DFT results

At the PBEsol level, rocksalt ScP (space group Fm3̄m) shows a D_calc of 3.483 g/cm³, a nearest-neighbor distance averaged over all atoms of 2.626 angstrom, a cell length a of 5.251 angstrom and an average P-site bond length (6 nearest neighbors) of 2.626 angstrom. Measurements on it find a density of 3.364 g/cm³ (X-ray) and a = 5.312 Å (X-ray diffraction). At the PBEsol level, SrScGeH (space group P-6m2) shows a D_calc of 4.226 g/cm³, a nearest-neighbor distance averaged over all atoms of 2.435 angstrom, a cell length a of 4.591 angstrom, a cell parameter along the c axis of 4.439 angstrom and a mean first-shell distance at the Sc site of 2.219 angstrom. At the PBE level, PdIrFe₂ (space group P4/mmm) (remark: not the ground state) shows a D_calc of 12.59 g/cm³, a nearest-neighbor distance averaged over all atoms of 2.650 angstrom, a cell length a of 2.699 angstrom, a cell parameter along the c axis of 7.434 angstrom and an average Ir-site bond length (12 nearest neighbors) of 2.657 angstrom. At the PBEsol level, Au (space group Im-3m) shows a D_calc of 18.84 g/cm³, a nearest-neighbor distance averaged over all atoms of 2.825 angstrom, a cell length a of 3.262 angstrom and an average Au-site bond length (8 nearest neighbors) of 2.825 angstrom. As measured, Au (fc cubic, Fm-3m) has a density of 19.3 g/cm³ (293 K). At the r²SCAN level, As (space group Pm3̄m) shows a D_calc of 6.271 g/cm³, a nearest-neighbor distance averaged over all atoms of 2.707 angstrom, a cell length a of 2.707 angstrom and an average As-site bond length (6 nearest neighbors) of 2.707 angstrom. In experiments on As (metallic (trigonal), R-3m), the density is 5.75 g/cm³. At the PBE level, FeLiK₂H₆ (space group P4/mmm) shows a D_calc of 2.055 g/cm³, a nearest-neighbor distance averaged over all atoms of 1.947 angstrom, a cell length a of 3.682 angstrom, a cell parameter along the c axis of 8.764 angstrom and an average Li-site bond length (4 nearest neighbors) of 1.841 angstrom. At the PBE level, In2GaB2Sb5 (space group Imm2) shows a D_calc of 5.732 g/cm³, a nearest-neighbor distance averaged over all atoms of 2.468 angstrom, a cell length a of 4.178 angstrom, a lattice constant b of 21.16 angstrom, a cell parameter along the c axis of 6.092 angstrom and an average B-site bond length (4 nearest neighbors) of 2.373 angstrom. At the PBE level, Hg₂MgS₂Se (space group P3m1) shows a D_calc of 5.866 g/cm³, a nearest-neighbor distance averaged over all atoms of 2.564 angstrom, a cell length a of 4.240 angstrom, a cell parameter along the c axis of 20.68 angstrom and an average Hg-site bond length (4 nearest neighbors) of 2.615 angstrom. According to PBEsol, CSi3 (space group R3m) has a D_calc of 2.795 g/cm³, a nearest-neighbor distance averaged over all atoms of 2.014 angstrom, a cell length a of 3.332 angstrom, a cell parameter along the c axis of 17.85 angstrom and an average C-site bond length (4 nearest neighbors) of 1.976 angstrom. At the PBE level, Nb₂CN (space group Imma) shows a D_calc of 7.956 g/cm³, a nearest-neighbor distance averaged over all atoms of 2.195 angstrom, a cell length a of 4.430 angstrom, a lattice constant b of 4.448 angstrom and a cell parameter along the c axis of 17.95 angstrom. At the PBEsol level, tetragonal BaTiO3 (space group P4mm) shows a D_calc of 6.072 g/cm³, a nearest-neighbor distance averaged over all atoms of 2.086 angstrom, a cell length a of 3.962 angstrom and a cell parameter along the c axis of 4.062 angstrom. When it is measured, the density is 6 g/cm³ (perovskite, approximate) and a = 3.996, c = 4.029 Å (powder XRD). According to r²SCAN, HfZr2N3 (space group P-3m1) has a D_calc of 9.387 g/cm³, a nearest-neighbor distance averaged over all atoms of 2.265 angstrom, a cell length a of 3.224 angstrom, a cell parameter along the c axis of 15.84 angstrom and an average Zr-site bond length (6 nearest neighbors) of 2.303 angstrom. At the PBEsol level, MnHgTe₂ (space group Pmmm) shows a D_calc of 8.401 g/cm³, a nearest-neighbor distance averaged over all atoms of 2.929 angstrom, a cell length a of 4.128 angstrom, a lattice constant b of 4.157 angstrom, a cell parameter along the c axis of 5.884 angstrom and an average Hg-site bond length (6 nearest neighbors) of 2.933 angstrom. According to PBEsol, Fe₂PbO₄ (space group Ama2) (remark: not the ground state) has a D_calc of 5.891 g/cm³, a nearest-neighbor distance averaged over all atoms of 1.938 angstrom, a cell length a of 8.582 angstrom, a lattice constant b of 9.383 angstrom, a cell parameter along the c axis of 5.362 angstrom and an average Fe-site bond length (4 nearest neighbors) of 1.884 angstrom. At the PBEsol level, rocksalt AgI (+1.6% isotropic strain within the (001) plane) shows a D_calc of 7.147 g/cm³, a nearest-neighbor distance averaged over all atoms of 2.951 angstrom, a shortest I–X distance (X in the first shell) of 2.951 angstrom, a longest I–neighbour distance in the first coordination sphere of 3.040 angstrom and an out-of-plane strain normal to (001) of -1.387 %. In experiments on unstrained AgI (iodargyrite, P63mc), the density is 5.683 g/cm³ (X-ray). According to PBE, TaOS (space group Cmmm) has a D_calc of 8.129 g/cm³, a nearest-neighbor distance averaged over all atoms of 2.191 angstrom, a cell length a of 6.786 angstrom, a lattice constant b of 8.592 angstrom, a cell parameter along the c axis of 3.209 angstrom and an average S-site bond length (3 nearest neighbors) of 2.445 angstrom. According to PBEsol, ZnCdO₂ (space group R3m) has a D_calc of 6.257 g/cm³, a nearest-neighbor distance averaged over all atoms of 2.018 angstrom, a cell length a of 3.366 angstrom, a cell parameter along the c axis of 17.02 angstrom and an average Cd-site bond length (4 nearest neighbors) of 2.171 angstrom. At the PBEsol level, SnInPd₂ (space group P4/mmm) shows a D_calc of 10.56 g/cm³, a nearest-neighbor distance averaged over all atoms of 2.835 angstrom, a cell length a of 4.665 angstrom, a cell parameter along the c axis of 3.224 angstrom and an average Pd-site bond length (12 nearest neighbors) of 2.977 angstrom. According to PBE, Ga₄Mn (space group Im3̄m) (uniaxially strained by -1% along [110]) has a D_calc of 6.294 g/cm³, a nearest-neighbor distance averaged over all atoms of 2.426 angstrom, a shortest Ga–X distance (X in the first shell) of 2.418 angstrom, a longest Ga–neighbour distance in the first coordination sphere of 2.437 angstrom and a mean ε_trans of 0.233 %. At the PBEsol level, B2 AgGd shows a D_calc of 9.349 g/cm³, a nearest-neighbor distance averaged over all atoms of 3.127 angstrom, a cell length a of 3.611 angstrom and an average Ag-site bond length (8 nearest neighbors) of 3.127 angstrom. As measured, it has a = 3.65 Å (CsCl type, 298 K). According to r²SCAN, Cd₂Mg₂SeTe₃ (space group Pmmm) has a D_calc of 5.857 g/cm³, a nearest-neighbor distance averaged over all atoms of 2.905 angstrom, a cell length a of 4.162 angstrom, a lattice constant b of 5.955 angstrom, a cell parameter along the c axis of 8.409 angstrom and an average Mg-site bond length (6 nearest neighbors) of 2.968 angstrom. According to PBEsol, SnSrZr2O6 (space group P4/mmm) has a D_calc of 5.706 g/cm³, a nearest-neighbor distance averaged over all atoms of 2.234 angstrom, a cell length a of 4.131 angstrom, a cell parameter along the c axis of 8.268 angstrom and an average Sn-site bond length (12 nearest neighbors) of 2.943 angstrom. According to PBE, TaBiBa₂Se₆ (space group Fm3̄m) has a D_calc of 6.097 g/cm³, a nearest-neighbor distance averaged over all atoms of 2.830 angstrom, a cell length a of 10.74 angstrom and a mean first-shell distance at the Se site of 2.555 angstrom. At the r²SCAN level, NaCuO (space group I4/mmm) shows a D_calc of 3.817 g/cm³, a nearest-neighbor distance averaged over all atoms of 2.001 angstrom, a cell length a of 8.760 angstrom, a cell parameter along the c axis of 4.651 angstrom and an average Na-site bond length (4 nearest neighbors) of 2.342 angstrom. In experiments on it, a = 8.87, c = 4.67 Å (diffraction).